Calculated properties

| Formula | Space group | System | Theory | Theoretical band gap [eV] | lab value |
|---|---|---|---|---|---|
| ordered Sn0.5Ge0.5O2 | Cmmm | -1% biaxial strain in the (001) plane | GLLB-SC | 2.54 | - |
| BiSbGa2Te6 | - | two-dimensional structure | HSE06@PBE | 0.85 | - |
| Pt2AgCu5 | Cmmm | +1.5% biaxial strain in the (010) plane | DFT (LDA) | 0.00 | - |
| CuAlTe2 | I-42d | - | hybrid DFT (HSE06) | 1.79 | band gap = 2.06 eV (approximate) |
| Al3BSb2As2 | Pmm2 | - | hybrid DFT (HSE06) | 0.53 | - |
| La3Ti2N3O4 | I-4m2 | at 8 GPa | PBEsol0 | 2.85 | - |
| Ba2BiSbO6 | Fm-3m | +1.2% biaxial strain in the (001) plane | HSE06@PBE | 2.61 | - |
| SnSSe | C2/m | -0.75% uniaxial strain along [010] | DFT (LDA) | 0.56 | SnSSe (alloy, P-3m1): band gap = 1.59 eV (nanostructure, diffuse reflectance) |
| MoV3Se8 | C2/m | -2.4% biaxial strain in the (001) plane | DFT (PBEsol) | 0.00 | - |
| CsAlO2 | Fd-3m | -1% biaxial strain in the (001) plane | DFT (PBE) | 4.26 | - |
| CdI2-type SnSe2 | - | - | HSE06@PBE | 0.92 | band gap = 1.0 eV (1T layered hexagonal (trigonal), optical absorption) |
| LiAuS | Fddd | +1% biaxial strain in the (100) plane | HSE06@PBE | 2.14 | - |
| orthorhombic tridymite (SiO2) | C222_1 | - | HSE06@PBE | 7.41 | SiO2 (quartz, P3121): band gap = 9.0 eV (approximate) |
| InN | F-43m | - | hybrid DFT (HSE06) | 0.34 | band gap = 0.61 eV (zincblende, direct) |
| LiCo3O6 | C2/m | +2% biaxial strain in the (001) plane | DFT (PBEsol) | 0.00 | - |
| ordered Ta0.75Nb0.25Ni2 | P3m1 | - | LAK | 0.00 | - |
| ordered Hf0.5Zr0.5O2 | Pc | -1% uniaxial strain along [100] | PBE0@PBE | 6.44 | - |
| wurtzite AlAs | P63mc | - | GW (G0W0 from PBE) | 2.33 | AlAs (F-43m): band gap = 2.16 eV (approximate) |
| D022 TiAl3 | I4/mmm | - | LDA+SOC | 0.00 | TiAl3 (phase not stated): band gap = 0 eV (metallic, no gap) |
| K2NaAlF6 | Fm-3m | -0.75% biaxial strain in the (111) plane | DFT (PBEsol) | 7.09 | - |
| PtNi6 | C2/m | spins ferromagnetic | AM05 | 0.00 | - |
| In6AlSb7 | R3 | - | BLYP | 0.00 | - |
| sinoite (Si2N2O) | - | +2% biaxial strain in the (001) plane | HSE06@PBE | 6.22 | - |
| CdAgZn2 | Fm-3m | on the lattice of MgAgZn2 | DFT (LDA) | 0.00 | - |